PBEsol run on Zr2Al (space group No. 140) finished: E_form = -0.32 eV per atom
PW91 run on HfO2 (space group No. 137) (remark: doubtful: it includes the strain energy of another functional's geometry) finished: E_form = -3.45 eV per atom; vs expt.: HfO2 (phase not stated): formation enthalpy = -1118 kJ/mol (298 K)
MS2 run on Re6SiGeC2 (space group No. 123) (remark: doubtful: it includes the strain energy of another functional's geometry) finished: E_form = 0.62 eV per atom
rev-vdW-DF2 run on Ga4TeSe3 (space group P-3m1), P-3m1 order with 0% unlike pairs finished: E_form = -0.48 eV per atom
PET-OMAD-S (machine-learned potential) run on Ag5CuSn2 (space group No. 25) finished: E_form = -0.01 eV per atom
LDA run on AlPN2 (space group No. 51) (remark: doubtful: it includes the strain energy of another functional's geometry) finished: E_form = -0.39 eV per atom
LDA run on NiCdGe8 (space group C222) (remark: doubtful: it includes the strain energy of another functional's geometry) finished: E_form = 0.11 eV per atom
MACE-MPA-0 (machine-learned potential) run on NbS (space group No. 187) finished: E_form = -1.00 eV per atom
MACE-MPA-0 (machine-learned potential) run on Ge4SSeTe2 (space group No. 8) (remark: doubtful: it includes the strain energy of another functional's geometry) finished: E_form = -0.13 eV per atom
revPBE run on CoNi2Cu2 (space group No. 166) finished: E_form = 0.02 eV per atom
LDA run on Ag3Cu3GaSb (space group No. 160) (remark: doubtful: it includes the strain energy of another functional's geometry) finished: E_form = 0.17 eV per atom
r²SCAN run on CuAl2O4 spinel finished: E_form = -2.56 eV per atom; vs expt.: formation enthalpy = -1824 kJ/mol (powder, DSC of the reaction with CO)
PBEsol run on Cu2TiSnO6 (space group No. 146) finished: E_form = -1.57 eV per atom
TPSS run on SnSiO4 (space group No. 44) finished: E_form = -2.11 eV per atom
optB88-vdW run on TiSnS4, two-dimensional crystal (remark: doubtful: it includes the strain energy of another functional's geometry) finished: E_form = -0.93 eV per atom
PBE run on InGaSb2 (space group No. 156) finished: E_form = -0.11 eV per atom
PBE run on Mo3WO8 (space group No. 10) (remark: doubtful: it includes the strain energy of another functional's geometry) finished: E_form = -1.86 eV per atom
PW91 run on Mg2Zn3Te5 (space group No. 44) (remark: doubtful: it includes the strain energy of another functional's geometry) finished: E_form = -0.62 eV per atom
LDA run on Pt2Sb3 (space group No. 194) (remark: doubtful: it includes the strain energy of another functional's geometry) finished: E_form = -0.23 eV per atom
LAK run on Sn2GeSi5 (space group No. 8) (remark: doubtful: it includes the strain energy of another functional's geometry) finished: E_form = 0.18 eV per atom
MACE-MPA-0 (machine-learned potential) run on GaNbO4 (space group P21/c) finished: E_form = -2.24 eV per atom
r²SCAN run on ZrTiO4 (space group No. 14) finished: E_form = -3.48 eV per atom; vs expt.: ZrTiO4 (alloy, Pbcn): formation enthalpy = -2024 kJ/mol, or -3.496 eV/atom (298.15 K, oxide-melt solution calorimetry)
AM05 run on Ba10N5ClBr4 (space group No. 166) (remark: doubtful: it includes the strain energy of another functional's geometry) finished: E_form = -1.50 eV per atom
PBEsol run on Hf2ZrGe3N8 (space group No. 1) (remark: doubtful) finished: E_form = -0.72 eV per atom
SevenNet-l3i5+D3(BJ) (machine-learned potential) run on K3TaO8 (space group No. 121) finished: E_form = -1.52 eV per atom
PBEsol run on Lu2C2O7 (space group No. 12) finished: E_form = -2.20 eV per atom
PBE+U run on ScMn4AlO7 (space group No. 194) finished: E_form = -2.59 eV per atom
PBEsol run on SnGe4Si (space group No. 4) finished: E_form = 0.04 eV per atom
vdW-DF-C09 run on W3VO8 (space group No. 65) (remark: doubtful: it includes the strain energy of another functional's geometry) finished: E_form = -2.30 eV per atom
r²SCAN run on AuSbS2 (space group R3m) (remark: doubtful: it includes the strain energy of another functional's geometry) finished: E_form = 0.02 eV per atom
PET-OMat-S (machine-learned potential) run on Sr2Zr2P3Cl3 (space group No. 38) finished: E_form = -1.42 eV per atom
PBEsol run on B19′ NiTi finished: E_form = -0.41 eV per atom; vs expt.: NiTi (B2, Pm-3m): formation enthalpy = -67 kJ/mol